DFT results

Task: estimate the GGA-PBEsol result for GaAl2As2Sb (space group P3m1).
Answer: E_f -0.26 eV per atom

Q: What does PBE+D3(BJ) give for HfZr2TaS8 (space group P2/m)?
A: The density of states within about 0.4 eV of the Fermi energy is 0.241 states/eV per atom.

Q: What does PET-OMat-S (machine-learned potential) give for hafnium silicate (space group Cmmm) (remark: without LO-TO splitting)?
A: The highest optical phonon frequency at Γ is 832 cm^-1.
When HfSiO4 (I41/amd) is measured, the highest zone-centre phonon is 1022 cm⁻¹ (powder, Raman spectroscopy).

Q: What does MACE-MPA-0 (machine-learned potential) give for NiPt3Si4 (space group Pm)?
A: The Hill-averaged shear modulus GH is 71.05 GPa, the polycrystalline Young's modulus (Hill) is 188.2 GPa, the Poisson's ratio νH in the Hill approximation is 0.325, the isotropic aggregate VP is 5.026 km s⁻¹, the transverse acoustic velocity vT in polycrystalline form is 2.561 km s⁻¹ and the Debye temperature ΘD from the average sound velocity is 350.4 K.

Task: estimate the GGA-PBE result for TaAsO5 (space group Pnma).
Answer: longest Ta bond length in the first coordination shell 2.038 angstrom

Task: estimate the PET-MAD-S 1.6+D3(BJ) (machine-learned potential) result for GaAlAsSb (space group R3m) (+1% biaxial strain in the (0001) plane).
Answer: elastic strain energy 2.054 meV/atom and mean in-plane stress σ∥ (positive = tensile) 1.288 GPa

Task: estimate the r²SCAN result for Pb5C3Ge2 (space group P3m1) (at 3 GPa).
Answer: volume 22.3 Å^3/atom

Q: What does HSE give for an isolated sheet of AlPN2 (-0.8% biaxial strain in its plane)?
A: The theoretical electronic band gap is 2.88 eV.

Q: What does GGA-PBEsol give for ordered Hf0.25Ti0.75Si (space group Pmmm) (+1% biaxial strain in the (010) plane, other dimensions held) (remark: doubtful)?
A: The elastic strain energy is 3.098 meV/atom.

Task: estimate the PET-OMat-S (machine-learned potential) result for ordered Ga0.5Al0.5N (space group P3m1) (-1.5% biaxial strain in the (0001) plane, other dimensions held).
Answer: elastic strain energy 7.549 meV/atom and mean in-plane stress σ∥ (positive = tensile) -7.467 GPa

Q: What does GGA-PBE give for Zr4AlN3 (space group P63/mmc)?
A: The crystallographic density Dx is 6.295 g/cm³, the mean nearest-neighbour distance is 2.368 angstrom, the cell length a is 3.246 angstrom, the unit-cell parameter c is 25.08 angstrom and the average distance from the Zr site to the atoms in its nearest-neighbour shell is 2.288 angstrom.

Task: estimate the PBE+rVV10L result for TaFe (space group Cmmm).
Answer: density of states within about 0.4 eV of the Fermi energy 0.868 states/eV per atom and largest on-site spin moment 1.656 μ_B

Task: estimate the GGA-PBEsol result for KSb2 (space group Fd-3m).
Answer: volume 31.4 Å^3/atom

Q: What does CHGNet 0.3.0 (machine-learned potential) give for tungsten digermanide (space group I4/mmm) (+1% biaxial strain in the (100) plane, other dimensions held)?
A: The minimum optical phonon frequency ω_min at the Γ point (imaginary modes negative) is -98.98 cm^-1.

Q: What does DFT-LDA give for calcium zirconate (space group P3m1) (+1% biaxial strain in the (0001) plane)?
A: The ε(0) is 18.6.
Measurements on unstrained CaZrO3 (perovskite, Pnma) find a static permittivity of 28 (ceramic, approximate).

Task: estimate the GGA-PBE result for ordered In0.25Al0.75P0.5Sb0.5 (space group R3m).
Answer: theoretical min. direct gap 0.368 eV